compound; symmetry; method; result; experiment
Na5Al3F14; P4/mnc; PBEsol; "cell parameter a 7.019 Å; lattice parameter c 10.433 Å"; a = 7.02, c = 10.38 Å (K7_5)
In4Se3; Pnnm; PBE0; "cell parameter a 12.462 Å; b-axis length 15.837 Å; lattice parameter c 4.091 Å"; a = 12.308 Å (single crystal, single-crystal X-ray diffraction, on the paper's own axes)
cubic lutetia; -; revPBE+D3; cell parameter a 10.394 Å; a = 10.39 Å (D5_3 (bixbyite type), diffraction)
scacchite (MnCl2); R-3m; vdW-DF3-opt2; "cell parameter a 3.641 Å; lattice parameter c 17.345 Å"; a = 3.711, c = 17.59 Å (scacchite, 298 K, X-ray diffraction)